With DFT (PBEsol), we obtain for NbZr<sub>2</sub>CN<sub>2</sub> [Immm] (at the lattice parameters of HfZr<sub>2</sub>CN<sub>2</sub>) a density of states within about 0.2 eV of the Fermi level of 0.365 states/eV per atom. Calculations on WMo2 [Fmmm] with EAM (force field) yield a lowest optical phonon at the zone centre (negative if imaginary) of 124.5 cm⁻¹. Calculations on LaRh3Ga2 [P6/mmm] (-2% biaxial strain in the (0001) plane) with DFT (PBE) yield a computed band gap of 0.0 eV. Calculations on rocksalt tin monophosphide (uniaxial strain ∥ [001]: +3%) with PBE+D3(BJ) yield a computed band gap of 0.0 eV. Calculations on Au<sub>2</sub>Bi [P6<sub>3</sub>/mmc] with DFT (PBEsol) yield a volume of 21 Å³ per atom. As measured, Au2Bi (Fd-3m) has a volume of 20.87 Å³/atom (diffraction). Calculations on RuFe [Cmmm] (P = 4 GPa) with DFT (PBE) yield a density of states within about 0.2 eV of the Fermi level of 1.300 states/eV per atom, a mean Fermi velocity of 3.726 10⁵ m/s, a spin polarisation near the Fermi level of 1.42 % and a largest spin moment on one atom of 2.588 μB. Calculations on aurous sulfide [Cmcm] with DFT (PBE) yield a volume of 26 Å³ per atom. In experiments on Au2S (Pn-3m), the volume is 21.09 Å³/atom (diffraction). Calculations on Pd<sub>6</sub>TlBBi [P-6] with SevenNet-l3i5 (machine-learned potential) yield a volume of 16 Å³ per atom. With DFT (PBEsol), we obtain for ScRh<sub>6</sub>C<sub>2</sub>Se<sub>2</sub> [Pm] a density of states within about 0.4 eV of the Fermi level of 0.607 states/eV per atom. With DFT (PBEsol), we obtain for Li<sub>2</sub>AuGe [F-43m] (uniaxial strain ∥ [001]: +0.8%) a density of states within about 0.2 eV of the Fermi level of 0.256 states/eV per atom, a mean Fermi velocity of 9.716 10⁵ m/s, an energy relative to the unstrained cell of 0.086 meV/atom and a uniaxial stress, positive in tension of 0.285 GPa. With DFT (PBEsol), we obtain for FeAl [Pm-3m] (+2.4% biaxial strain in the (001) plane, other dimensions held) a net moment of 0.4 μB per atom. With r²SCAN+D3(BJ), we obtain for SrZn<sub>2</sub>N<sub>2</sub> [P2/m] a computed band gap of 0.0 eV. In the lab, SrZn2N2 (P-3m1) shows a band gap of 1.6 eV (powder).